First-principles data

Crystal & Space group & System & Theory & Result & measured \\
\hline
monoclinic InKP$_2$S$_7$ & C2 & at 2 GPa & DFT (r2SCAN) & mean atomic volume 24 A^3/atom & InKP2S7 (C2) at ambient pressure: volume 24.74 Å³/atom (diffraction) \\
Ti2AlC MAX phase & P63/mmc & - & DFT (PBEsol) & electronic DOS in a window of about ±0.2 eV centered on the Fermi energy 0.333 states/eV per atom & - \\